Ta2TiSi2C5 in P3m1, P3m1 order with 20% unlike pairs by DFT (r2SCAN) -> density of states within about 0.4 eV of the Fermi level 0.309 states/eV per atom
NiBiNO in P4/nmm by DFT (r2SCAN) -> density of states within about 0.2 eV of the Fermi level 0.214 states/eV per atom
C26H10F4S4 in P21/c, at 2 GPa by rev-vdW-DF2 (remark: doubtful: the cell isn't fully relaxed) -> volume 10.2 Å³/atom; vs observed: C26H10F4S4 (P21/c) at ambient pressure: volume = 11.46 Å³/atom (113 K, diffraction)
orthorhombic GaOBr in Pmmn, no. 59 by HSE06+D3(BJ) (remark: doubtful) -> hole mass (harmonic mean over directions) 1.204 m_e
orthorhombic Y$_{4}$PdGa$_{3}$ in Imm2, no. 44 by SevenNet-l3i5 (machine-learned potential) -> shear modulus (Hill average) 19.22 GPa, Young's modulus (Hill average) 52.79 GPa, Poisson's ratio (Hill average) 0.373, longitudinal speed of sound in a polycrystal 4.035 km/s, transverse speed of sound in a polycrystal 1.815 km/s, elastic Debye temperature 211.7 K
WO3 in P-421m, +3% shear strain between [110] and [001] by HSE06@PBE -> calculated band gap 2.80 eV; vs observed: unstrained WO3 (P21/c): band gap = 2.7 eV
hexagonal Pt$_{2}$Sn in P6$_{3}$/mmc, no. 194 by PET-OMat-S (machine-learned potential) -> formation energy -0.32 eV/atom
TiCu2 in Cmcm by DFT (r2SCAN) -> volume 13.1 Å³/atom
tetragonal BaPbTa$_{2}$O$_{6}$ in P4/mmm, no. 123 by DFT (r2SCAN) -> density 9.829 g/cm³, mean distance to the nearest neighbour 2.206 Å, lattice constant a 4.073 Å, lattice constant c 8.172 Å, mean distance from the Pb site to its 12 nearest neighbours 2.884 Å
rhombohedral Ba$_{6}$Re$_{2}$N$_{6}$O in R-3, no. 148, (0001) plane strained biaxially by +0.8% by DFT (r2SCAN) -> net magnetic moment 0.05 μB/atom
hexagonal FeCo$_{7}$ in P-6m2, no. 187 by DFT-LDA (remark: doubtful: it includes the strain energy of another functional's geometry) -> formation energy 0.03 eV/atom
tetragonal Fe$_{2}$NiB in I-4, no. 82, uniaxial strain ε = +1% along [001] by DFT (r2SCAN) -> net magnetic moment 1.39 μB/atom